DFT results

Within SevenNet-0+D3(BJ) (machine-learned potential), Pb substituting for Bi (next to 1 Se and 5 Te) in Bi3SbSeTe5 (space group P1) (1 in 9) is found to have a substitution energy of -0.12 eV.
Within GGA-PBE, a (100) slab of tetragonal LaSH (space group P4/nmm) (film thickness 12.2 Å) is found to have an electron affinity of 3.03 eV.
Within AM05, monoclinic Hf6CN5 (space group C2/m) is found to have a density of states within about 0.4 eV of the Fermi level of 0.255 states/eV per atom.
Within MACE-MPA-0 (machine-learned potential), a neutral O vacancy (site 1 of 6) in MgCdZn4O6 (space group P3m1) (36-atom cell, from the pure elements) is found to have a defect formation energy of 2.26 eV.
Within r²SCAN, monoclinic yttrium orthotantalate (space group P21) (remark: doubtful: it includes the strain energy of another functional's geometry) is found to have an energy of formation of -3.51 eV per atom. Experimentally, YTaO4 (M' monoclinic, P2/c) has a formation enthalpy of -2067 kJ/mol (powder, 298 K, oxide melt solution calorimetry with literature oxide enthalpies).
Within HSE, a (100) slab of orthorhombic Mg6SiGe2 (space group Immm) (film thickness 9.1 Å) is found to have a calculated smallest direct gap of 0.848 eV.
Within HSE06@PBE, a (11-20) slab of rhombohedral magnesium zirconium trioxide (space group R3c) (film thickness 8.0 Å) is found to have an electron affinity of 2.52 eV.
A (100) slab of monoclinic In2Sc2YN5 (space group C2/m) (film thickness 4.7 Å) was studied in GGA-PBEsol, where its mean distance to the nearest neighbour equals 2.122 Å, its distance between the film's outermost nuclei equals 3.479 Å and its shortest distance between two atoms equals 2.024 Å.
monoclinic MoWS2Te2 (space group Cm) was studied in r²SCAN+D3(BJ), where its mean spacing of the layers equals 6.875 Å.
A sheet of rhombohedral In2SeS (space group R3m) (number of layers: 2) was studied in PBE+D3(BJ) (remark: doubtful), where its ionization potential equals 6.02 eV.
Within GGA-PBEsol, a (010) slab of orthorhombic PdSeS (space group P212121) (film thickness 5.8 Å) is found to have a calculated smallest direct gap of 0.852 eV. As measured, bulk PdSeS (alloy, Pbca) has a band gap of 0.65 eV.
Within PBE+D3(BJ), orthorhombic Al2Ga2InAs5 (space group Imm2) is found to have a calculated widest gap near the Fermi level of 0.871 eV and a calculated gap between filled and empty levels of 0.871 eV.
Within PET-OMat-S (machine-learned potential), MgCo3O4 (space group C2/m) (remark: not the ground state; without LO-TO splitting) is found to have a top optical phonon of 515 cm⁻¹.
A substitutional phosphorus impurity at the oxygen site in cubic Li8S3O (space group Pm-3m) (1 in every 4 substituted) was studied in GGA-PBE, where its lattice constant a equals 5.530 Å, its mean distance from the doped site to its 8 nearest neighbours equals 2.506 Å and its change in volume per atom equals 4.222 %.
Within GGA-PBE, a substitutional manganese impurity at the mercury site (next to 1 Se and 3 Te) in trigonal Hg2SeTe (space group P3m1) (1 in every 18 substituted) is found to have a substitution energy of -0.20 eV.
A (001) film of Au2Al (about 9 Å thick, with Ga for the outermost Au) was studied in revPBE, where its calculated band gap equals 0.00 eV.
A substitutional bismuth impurity at the tin site in trigonal SnZrSe3Te (space group P3m1) (1 in every 4 substituted) was studied in r²SCAN (remark: doubtful: it includes the strain energy of another functional's geometry), where its substitution energy equals 0.83 eV.
Within PBE+D3(BJ), a (001) slab of S-Al2CuMg (film thickness 10.7 Å) is found to have a work function of 4.34 eV.
orthorhombic ScHO2 (space group Cmc21) was studied in HSE, where its calculated smallest direct gap equals 6.293 eV.
Within RPBE, a (11-20) slab of trigonal ZnBeSe2 (space group P3m1) (film thickness 7.7 Å) is found to have a calculated band gap of 2.82 eV.
Within SevenNet-l3i5 (machine-learned potential), a neutral nitrogen vacancy (next to 4 Nb and 2 Ti) in tetragonal NbTi2N3 (space group I4/mmm) (30-atom supercell, referenced to the pure elements) is found to have a defect formation energy of 1.49 eV.
Within PBEsol0, cadmium(II) telluride is found to have a calculated band gap of 2.24 eV. When CdTe (F-43m) is measured, the band gap is 1.5 eV (bulk).
Neutral antisite ruthenium on the phosphorus sublattice (site 1 of 6) in β-ruthenium tetraphosphide (space group P-1) (30-atom simulation cell, P-rich chemical potentials) was studied in r²SCAN (remark: doubtful: it includes the strain energy of another functional's geometry), where its defect formation energy equals 4.96 eV.
A neutral cobalt vacancy (site 2 of 2) in monoclinic Co3LiO6 (space group C2/m) (calculated in a cell of 30 atoms) was studied in GGA-PBEsol, where its net spin moment of the cell equals 9 μB and its largest spin moment on one atom equals 0.798 μB.
InGaSc2Al4O12 (space group P-1) was studied in GGA-PBE, where its mean electron mass equals 0.37 electron masses.
Within r²SCAN, a (100) slab of orthorhombic Ga3PAsSb (space group Imm2) (film thickness 6.0 Å) is found to have a calculated band gap of 0.00 eV.
Within HSE06@PBE, rhombohedral moly disulfide is found to have a calculated band gap of 1.23 eV.
Within DFT-LDA, a (101) slab of tetragonal Ni2Pd (space group I4/mmm) (film thickness 10.3 Å) is found to have a work function of 4.75 eV.
Within GGA-PBEsol, orthorhombic CrGe2Se3 (space group Immm) is found to have an energy of formation of -0.20 eV per atom.
Within DFT-LDA, a neutral Se vacancy in Se (space group P3121) (27-atom cell, from the pure elements) is found to have a defect formation energy of 1.21 eV.
monoclinic Zn3Cd2MgO6 (space group Pm) was studied in GGA-PBE, where its energy of formation equals -1.37 eV per atom.
Within GGA-PBE, the (11-20) surface of MnFeSe2 (space group P-3m1) (5.7 Å film) is found to have a mean distance to the nearest neighbour of 2.401 Å, a distance between the film's outermost nuclei of 4.096 Å and a shortest distance between two atoms of 2.316 Å.